DFT-PBEsol gives Be3MnAu3Hg (R3) (-1.5% biaxial strain in the (0001) plane) a (0001) out-of-plane strain of 1.943 %. When TiLa2O5 (Pnma) is measured, the volume is 15.47 Å³/atom (diffraction). SevenNet-0 (machine-learned potential) predicts that orthorhombic TiLa₂O₅ has a cell volume per atom of 16 Å³/atom. SevenNet-l3i5+D3(BJ) (machine-learned potential) predicts that CdCs₃Cl₅ (I4/mcm) has a G_Hill of 6.66 GPa, an aggregate Young's modulus Y (VRH) of 16.96 GPa, a c11 of 18.80 GPa, a c12 of 7.35 GPa, a c13 of 10.28 GPa and a c33 of 18.86 GPa. PET-OMat-S (machine-learned potential) gives lead zirconate (Amm2) (-1% strain applied along the [010] axis) a strain energy of 0.767 meV/atom and a uniaxial stress (+ tensile, − compressive) of -1.641 GPa.